## Mn2FeSn (space group F-43m)
HSE03 results
calculated bandgap energy: 0.00 eV

## AgAlO2 (space group P63/mmc)
HISS results
calculated bandgap energy: 3.62 eV
expt.: AgAlO2 (Pna21): band gap 2.83 eV

## Nb5VC6 (space group P-3m1)
HSE results
calculated bandgap energy: 0.00 eV

## Tl2PdHgF6 (space group C2/m)
mBEEF results
calculated bandgap energy: 1.84 eV

## La2H2Te2SeS (space group Pm)
r²SCAN results
calculated bandgap energy: 2.30 eV

## ZrTa2TiSi2 (space group Cm)
DFT-LDA results
calculated bandgap energy: 0.00 eV

## InAl2N3 (space group P-3m1), +0.8% [11-20] uniaxial strain
HSE12 results
calculated bandgap energy: 4.16 eV

## W2NbSb (space group P42/mmc)
HSE03+SOC results
calculated bandgap energy: 0.00 eV

## PbO2 (space group C2/m), at 6 gigapascals
HSE results
calculated bandgap energy: 0.34 eV
expt.: PbO2 (β, P42/mnm) at ambient pressure: optical gap 1.7 eV

## ZrAuGe2 (space group P4/mmm)
HSE results
calculated bandgap energy: 0.00 eV

## MgV2O6 (space group C2/m), ε_biax = -2.4% in the (010) plane
r2SCANh results
calculated bandgap energy: 4.02 eV

## HfPt6Si4 (space group P-6m2)
HSE results
calculated bandgap energy: 0.00 eV

## Ca2IrCuC (space group P4/mmm)
HSE results
calculated bandgap energy: 0.00 eV

## Sc2CdO4 (space group R3m), same cell size and shape as Sc2ZnO4
ωB97X results
calculated bandgap energy: 9.04 eV

## ZrTaPt (space group P4/nmm)
HSE results
calculated bandgap energy: 0.00 eV

## wurtzite BeS (space group P63mc), ε_biax = -0.75% in the (11-20) plane
TASK results
calculated bandgap energy: 4.82 eV
expt.: unstrained BeS (F-43m): band gap 5.5 eV